Calculations on MgCdZn2O4 (Pm) (1 + 1 superlattice) with SevenNet-l3i5 (machine-learned potential) yield a shear modulus (VRH average) of 33.93 GPa, an E_VRH of 92.60 GPa, a highest Gamma-point phonon wavenumber of the calculated cell of 530.4 cm⁻¹, a polycrystalline Poisson's ratio ν (Hill average) of 0.365, an isotropic aggregate VP of 5.578 km s⁻¹ and a polycrystalline transverse sound velocity of 2.574 km s⁻¹.
With PBEsol, we obtain for TiZrGe (Cmcm) a formation enthalpy of -0.69 eV atom⁻¹.
With PBEsol, we obtain for ordered GaSb0.25P0.25As0.5 (Pc) (periodic 2/2 multilayer) an average distance between P and its 4 nearest neighbours of 2.370 Å and an average distance between Sb and its 4 nearest neighbours of 2.605 Å.
With PET-MAD-S 1.6+D3(BJ) (machine-learned potential), we obtain for AlAsS2Se2 (P-4) an elastic tensor component C44 of 8.56 GPa and a highest Gamma-point phonon wavenumber of the calculated cell of 482.2 cm⁻¹.
Calculations on a sheet of MgCl2 (two layers, parallel, Cl over Mg) with HSEsol yield a VBM depth below vacuum of 9.20 eV.
Calculations on a two-dimensional (2D) nanosheet of Bi2SSe2 (two monolayers in the same orientation, selenium above selenium) with PET-OMat-S+D3(BJ) (machine-learned potential) yield a bilayer binding energy of 0.177 J/m^2.
With SCAN, we obtain for Pt3Sn2TeS (R3m) (remark: doubtful: it includes the strain energy of another functional's geometry) a formation enthalpy of -0.28 eV atom⁻¹.
Calculations on ordered Sn0.5Ge0.5Te0.25S0.25Se0.5 (Pm) (periodic 2/2 multilayer) with rev-vdW-DF2 yield a ρ of 5.558 g/cm3, an avg. NN distance rNN of 2.671 Å, a unit-cell parameter a of 4.560 Å, a unit-cell parameter b of 4.051 Å, a cell length c of 22.65 Å and a β (conventional cell) of 90.27 deg.
With PBEsol, we obtain for In3As2P (P3m1) a formation enthalpy of -0.19 eV atom⁻¹.
Calculations on a two-dimensional (2D) nanosheet of GeBiSbSe4 (bilayer, 180° twist, Se above subsurface Se) with rSCAN (remark: doubtful) yield a workfunction of 4.84 eV.
Calculations on La3Sc (Imm2) with MACE-MPA-0 (machine-learned potential) yield a formation enthalpy of 0.06 eV atom⁻¹.
Calculations on hexagonal Gd2O3 with PBE yield a volume of 14.5 A^3/atom. In experiments on Gd2O3 (Ia-3), the volume is 15.70 Å³/atom (diffraction).
Calculations on FeSeS (P2/m) (periodic 1/1 multilayer) with HSE06 yield a calculated energy gap of 1.37 eV.
Calculations on SnSiGe (Pmna) (periodic 2/2 multilayer) with PBE yield a density of states within about 0.4 eV of the Fermi energy of 0.125 states/eV per atom.
Calculations on PtNiCu (P3m1) with PBEsol yield a calculated energy gap of 0.00 eV.
Calculations on ordered GaP0.5As0.5 (Cm) with PBEsol yield a hole eff. mass (directional harmonic avg.) of 0.176 m_e.